Computed values

compound & space group & case & functional & average volume per atom [Å³ per atom] & experiment \\
\hline
magnesium thioaluminate & #227 & (001) in-plane biaxial strain of +0.5% & DFT-PBE & 19.4 & unstrained MgAl2S4 (Pnma): volume = 19.10 Å³/atom (diffraction) \\
NbMoV2O8 & #47 & - & SevenNet-l3i5 (machine-learned potential) & 11.5 & - \\
Cu3Cl2Br & #71 & - & PET-OMat-S (machine-learned potential) & 17.6 & - \\
ordered Ge0.75Si0.25 & #115 & - & GFN1-xTB (tight binding) & 23.7 & - \\
ordered TiS0.5Se1.5 & #156 & - & PBE+D3(BJ) & 20.4 & - \\
SrMgHfZrO6 & #25 & at 2 GPa & PET-MAD-S 1.6 (machine-learned potential) & 14.0 & - \\
Ru2Rh & #63 & - & PET-OMat-S (machine-learned potential) & 13.8 & - \\
MgZn5O6 & #21 & uniaxial strain ε = +3% along [001] & rigid-ion Morse (force field) & 11.8 & - \\